- Ti substituting for Sc at the Σ3 (112)[1-10] symmetric tilt grain boundary in L12 Al3Sc, substituting on the most compressed Sc site, one solute atom per 1.64 nm²: DFT (r2SCAN) (remark: not checked against measurements) segregation energy from a substitutional site in bulk Al3Sc (negative if bound) -0.45 eV
- 3-atom tungsten cluster supported on monolayer HfS2 in the 1T phase, unreacted with the surface: rev-vdW-DF2 (remark: the same calculation in r2SCAN+rVV10 missed its lab check; rests on an intact structure that is metastable against reacting with the surface) energy of the heaped or upright form less the flat-lying form -0.48 eV
- one chromium adatom on unsupported graphene with a 555–777 reconstructed divacancy, where it lands: r2SCAN+rVV10 (remark: this method missed its lab check) distance from the sheet's mid-plane 1.60 Å
- dissociative electron capture by gaseous MgBr2 to give MgBr + Br⁻: B2GP-PLYP-D3(BJ)//ωB97X-D3(BJ) (remark: not checked against measurements) thermochemical threshold energy at 0 K 0.80 eV
- regular C-C bond with added H near the interface of SiO2 on the polar faces of 4H-SiC (model 4), 1.1 Å into the 4H-SiC from interface 1, the Si face, (0001), of 4H-SiC against SiO2: HISS (remark: one site in one model; the defect moves or rebonds away from this site; not checked against measurements) binding energy (positive if bound) relative to a free H atom (charge -1 before and after) 3.59 eV, binding energy (positive if bound) relative to a free H atom (Fermi level at the CBM of 4H-SiC) 2.59 eV
- splitting of surface-bound Ir(CO) into one iridium adatom and adsorbed CO on the silicon-terminated (011) face of IrSi (unit-cell edges b < a < c): rev-vdW-DF2 (remark: this method puts whole depositions too far uphill) reaction energy (each species adsorbed separately) 0.98 eV
- monoclinic (P21/c) ZrO2 where Y and Ce occupy 6.25% and 3.12% of the cation sites and compensating vacancies occupy 1.56% of the O sites, stress-free, one quasi-random Zr29Y2CeO63 cell: DFT (PBEsol) mean static permittivity (at fixed strain) 21.1, lowest principal static permittivity (at fixed strain) 17.9, middle principal static permittivity (at fixed strain) 21.9, highest principal static permittivity (at fixed strain) 23.5
- Ba4Bi3 (I-43d): DFT (r2SCAN) (remark: without dispersion, so weakly bound layers or chains may lie too far apart) lattice constant a 10.680 Å [experimental value: a = 10.55 Å (diffraction)]
- a-InGaZnO (In:Ga:Zn = 10:1:1), O atom (bonded to 2 In and 1 Ga; 2.93 Å from the defect) at an O vacancy holding two H (charge 0; as two H on metals; the missing O was bonded to 3 In; nearest metals In at 1.7 Å, In at 2.3 Å, In at 2.3 Å, In at 3.1 Å and In at 3.6 Å): DFT (r2SCAN) (remark: not checked against measurements; a learned potential made the glass; with the core hole its sign may differ) initial-state O 1s binding-energy shift (relative to its element's mean in the defect-free film) 0.09 eV, initial-state O 1s binding-energy shift (relative to the same atom without the defect) -0.06 eV
- hydroxylated m-HfO2(-111) with 2.3 terminal and 2.3 bridging OH groups per nm², reaction O-MoO2Cl* + H2O → O-MoO2(OH)* + HCl (co-reactant's ligand exchange; following O-H* + MoO2Cl2 → O-MoO2Cl* + HCl; the grafted Mo is bonded to two O of the surface), 1.31 nm² cell: transition-state theory on RPBE//r2SCAN+rVV10 (remark: r2SCAN+rVV10 missed its lab check on barriers; a higher saddle may lie on the way; the barrier may be largely the molecule's release from another site) log10 of the rate of crossing the barrier in s⁻¹ (from the gas at 1 Torr, per free site, 300 °C) -4.2, log10 of the rate of crossing the barrier in s⁻¹ (from the gas at 1 Torr, per free site, 400 °C) -3.3, log10 of the rate constant of crossing the barrier in s⁻¹ (from the adsorbed state, 100 °C) -5.9, log10 of the rate constant of crossing the barrier in s⁻¹ (from the adsorbed state, 200 °C) -1.9, log10 of the rate constant of crossing the barrier in s⁻¹ (from the adsorbed state, 300 °C) 0.8, log10 of the rate constant of crossing the barrier in s⁻¹ (from the adsorbed state, 400 °C) 2.7
- amorphous Si3N4 with 4.3×10¹⁴ cm⁻² NH2 and 4.3×10¹⁴ cm⁻² NH, reaction N-H* + GeCl4 → N-GeCl3* + HCl, 1.16 nm² cell, gas at 10 Pa: transition-state theory on rev-vdW-DF2//r2SCAN+rVV10 (remark: this method missed its lab check on sticking probabilities; its edge-sharing tetrahedra may be unusually reactive; one patch of a glass that a learned potential made; the adsorbed by-product has given its proton to another atom; the slab has a lower form) log10 of the reverse rate constant in s⁻¹ (250 °C) 11.3
- amorphous In2O3 (a-In2O3), In atom (bonded to 6 O; 3.91 Å from the defect) at an O vacancy (charge +2; the missing O was bonded to 3 In; nearest metals In at 2.1 Å, In at 2.1 Å, In at 2.3 Å, In at 3.5 Å and In at 3.6 Å): HSE06 on r2SCAN geometries (remark: such values missed their lab check, which had only other elements; a learned potential made the glass; includes a lasting rearrangement of the glass) quadrupole coupling C_Q of ¹¹⁵In 224 MHz
- metallic rhodium (Fm-3m), impurity-diffusion jump of one zinc atom into a neighboring rhodium vacancy, 2.69 Å jump with fractional vector 0, 0.5, 0.5: DFT (PBEsol) (remark: not checked against measurements) energy barrier 0.70 eV
- GaMe3 adsorbed on bare amorphous InGaZnO4, coverage 0.86 per nm², intact: r2SCAN+rVV10 (remark: not checked against measurements; one small patch, and a learned potential made the glass; at best metastable, as a reacted form is lower in r2SCAN+rVV10) adsorption energy (negative if bound) -1.73 eV
- clean (0001) facet of Ru, reaction [C5H9O2]* + Hf(NMe2)4 → NMe2* + [C5H9O2]Hf(NMe2)3* (Hf(NMe2)4 = tetrakis(dimethylamido)hafnium) at a full inhibitor layer of pivalic acid (bound by tBuCOOH → C5H9O2* + ½ H2; 3.8 per nm²), less one molecule per cell,, 1.57 nm² cell, gas at 10 Pa: transition-state theory on optB88-vdW//r2SCAN+rVV10 (remark: not checked against measurements; a chelated product may be lower; a product has no bond to the surface, and might desorb; the product can fall back, so it assumes a further step that takes 1 s; with estimated vibrations) log10 of the net rate per site in s⁻¹, ignoring competing reactions (150 °C) -17.4, log10 of the net rate per site in s⁻¹, ignoring competing reactions (250 °C) -15.3, log10 of the net rate per site in s⁻¹, ignoring competing reactions (350 °C) -14.0
- BPSG (Si28B6P4O75 model, Si:B:P = 14:3:2), one CH4 molecule, at one cell's lowest site, centred 2.91 Å from the nearest atom of the undisturbed glass, closest contact H to O 2.40 Å: r2SCAN+rVV10 (remark: not checked against measurements; the glass is a bond-switching model) solution energy (from the free gas, negative if bound) -0.29 eV, zero-point correction to the solution energy 0.04 eV
- bulk solid CdF2 (Fm-3m), etch reaction CdF2(s) + HCl(g) → CdFCl(g) + HF(g): rev-vdW-DF2//r2SCAN+rVV10 (remark: only r2SCAN+rVV10 has a lab check's verdict) overall reaction energy per atom removed 1.74 eV
- rutile germanium oxide (P42/mnm), boron at an interstitial site (B_i), in the lowest form on its migration path: hybrid DFT (HSE06) (remark: not checked against measurements) relaxation volume (charge +3, Fermi level at the valence band top) 9.0 Å³, relaxation volume (charge +3, Fermi level at the conduction band bottom) 34.3 Å³
- Ti(CH3)2Cp adsorbed on Si-terminated C49-TiSi2(021) (axes a < c < b): rev-vdW-DF2 (remark: this method missed its lab check) formation energy (against Ti(s), CH4(g) and H2(g)) 4.91 eV
- gas-phase electron-impact dissociative ionization e + MnH(CO)2 → MnH(CO)⁺ + CO + 2e: PBE0-D3(BJ)//ωB97X-D3(BJ) (remark: not checked against measurements; a ground state's spin is unsure) thermochemical threshold energy at 0 K 7.64 eV
- a-InGaZnO (In:Ga:Zn = 2:1:2), O atom (bonded to 1 In and 2 Zn at 1.85 to 2.11 Å), defect-free, quenched sample 4: DFT (r2SCAN) (remark: such values missed their lab check; a learned potential made the glass) quadrupole coupling C_Q of ¹⁷O 5.26 MHz, field-gradient asymmetry η 0.77
- HZO (Pc), nitrogen at an interstitial site (N_i), an ordered alloy, in its lowest form at each charge: DFT (r2SCAN) (remark: the same atoms are lower as another defect; not checked against measurements) transition level above valence band (-1/-3) 2.66 eV, pressure coefficient of the transition level's height above the valence band (-1/-3) 21 meV/GPa, pressure coefficient of the transition level's depth below the conduction band (-1/-3) -8 meV/GPa
- bcc Mo with interstitial C at its asymmetric 48.9° Σ51 grain boundary (1 -4 0)/(-10 -2 7), site ranked 50 of 123 from the most stable by a learned potential, 0.81 solute atoms per nm²: r2SCAN + Landauer transport (remark: this method missed its lab check on pure metals' clean boundaries) specific resistance added to the clean boundary's 0.026 fΩ m², specific resistance 1.04 fΩ m², mean electron reflection probability (incident from the (1 -4 0) grain) 57.0 %, mean electron reflection probability (incident from the (-10 -2 7) grain) 54.8 %, Landauer conductance per area 0.5350 ×10¹⁵ S/m²
- cyclopentadienyl adlayer on Si-terminated NiSi2(111), 1.15 nm² cell: rev-vdW-DF2 (remark: not checked against measurements) mean formation energy per adsorbate (0.9 per nm², against CH4(g) and H2(g)) 5.19 eV, mean formation energy per adsorbate (1.7 per nm², against CH4(g) and H2(g)) 5.27 eV, mean formation energy per adsorbate (2.6 per nm², against CH4(g) and H2(g)) 5.41 eV, mean formation energy per adsorbate (3.5 per nm², against CH4(g) and H2(g)) 5.49 eV, mean formation energy per adsorbate (4.3 per nm², against CH4(g) and H2(g)) 5.69 eV, mean formation energy per adsorbate (5.2 per nm², against CH4(g) and H2(g)) 5.79 eV
- dissociative electron capture by gaseous AlHI2 to give AlHI + I⁻: B2GP-PLYP-D3(BJ)//ωB97X-D3(BJ) (remark: not checked against measurements) thermochemical threshold energy at 0 K 0.54 eV
- dried non-crystalline SiO2 with strained, surface-exposed Si and free OH at an areal density of 1.4 nm⁻², C atom (in C3H8N; bonded to 3 H and C) of reacted Zr(NEtMe)4 (split into C9H24N3Zr (on O and Si) and C3H8N (on Si)), coverage 0.69 per nm²: r2SCAN ΔSCF on r2SCAN+rVV10 geometries (remark: its lab check passed, but had no case like this; one small patch, and a learned potential made the glass; the surface is metastable, as it has a lower form; other products may be lower) core-level C 1s binding energy (from the vacuum level of the adsorbate-free surface, calibrated to one measured line) 289.79 eV
- OsAl (amorphous), melt-quenched, atoms at rest: r2SCAN + Kubo-Greenwood on PBEsol geometries (remark: this method missed its lab check on glasses; a learned potential made the glass) residual resistivity 237 μΩ cm
- a-InGaZnO (In:Ga:Zn = 4:2:3), O atom (bonded to 2 In and 1 Ga at 1.82 to 2.13 Å), defect-free, quenched sample 6: HSE06 on r2SCAN geometries (remark: such values missed their lab check; a learned potential made the glass) quadrupole coupling C_Q of ¹⁷O 4.84 MHz
- gas-phase reaction Pb(OMe)2 → PbH(OMe) + HCHO: transition-state theory on CCSD(T)//ωB97M-V (remark: not checked against measurements; the saddle lies below the separated products) log10 of the high-pressure rate constant in s⁻¹ (200 °C) -1.4, log10 of the high-pressure rate constant in s⁻¹ (300 °C) 1.2, log10 of the high-pressure rate constant in s⁻¹ (400 °C) 3.0
- Zr3Al (Pm-3m), r2SCAN structure: PBEsol + Boltzmann transport with a constant mean free path (remark: not checked against measurements) transverse orbital magnetoresistance Δρ/ρ (averaged over three axes, with field times mean free path at 100 T nm) 1.7 %, transverse orbital magnetoresistance Δρ/ρ (averaged over three axes, with field times mean free path at 1000 T nm) 32 %, longitudinal orbital magnetoresistance Δρ/ρ (averaged over three axes, with field times mean free path at 100 T nm) 0.86 %, longitudinal orbital magnetoresistance Δρ/ρ (averaged over three axes, with field times mean free path at 1000 T nm) 9.6 %
- vapor-phase conversion of HfF4 and Al(C2H5)3 into Hf(C2H5)F3 and Al(C2H5)2F by exchange of ligands: ωB97M-V//ωB97X-D3(BJ) Eckart tunneling factor at the highest transition state (100 °C) 1, Eckart tunneling factor at the highest transition state (200 °C) 1, Eckart tunneling factor at the highest transition state (300 °C) 1, Eckart tunneling factor at the highest transition state (400 °C) 1
- aluminum antimonide (F-43m), substitutional arsenic impurity at the aluminum site (As_Al), neutral, 1e20 defects/cm³: PBEsol (partly with r2SCAN force constants) + T-matrix and Boltzmann transport (remark: the same calculation in r2SCAN missed its lab check; from a small supercell, whose images affect the defect strongly) mean phonon-defect scattering rate from the force-constant change alone (0.5 THz) 0.37 ns⁻¹, mean phonon-defect scattering rate from the force-constant change alone (1 THz) 14 ns⁻¹, mean phonon-defect scattering rate from the force-constant change alone (1.5 THz) 110 ns⁻¹, mean phonon-defect scattering rate from the force-constant change alone (2 THz) 42 ns⁻¹, mean phonon-defect scattering rate from the force-constant change alone (3 THz) 14 ns⁻¹